First-principles data

At the HSE06@PBE level, the (100) CdHgS$_{2}$ surface (Pmn2$_{1}$, orthorhombic) (12.7 Å film) shows a calculated smallest direct gap of 1.915 eV.
Experiment gives SiC (3C, F-43m) a smallest direct gap of 6.0 eV (298 K). According to DFT (LDA), 2H-SiC (P63mc) has a calculated smallest direct gap of 3.987 eV.
Experimentally, bulk Ge2SSe (alloy, Pnma) has a smallest direct gap of 1.38 eV (polarised absorption and photoreflectance). According to HSE06@PBE, a two-dimensional (2D) nanosheet of Ge$_{2}$SSe (Pmc2$_{1}$, orthorhombic) (2 layers) has a calculated smallest direct gap of 1.810 eV.
Experimentally, bulk C (diamond, Fd-3m) has a smallest direct gap of 7.3 eV (Γ25'v to Γ15c). According to PBE+D2, a (111) slab of diamond (C) (16.4 Å film, hydrogen-capped) has a calculated smallest direct gap of 2.630 eV.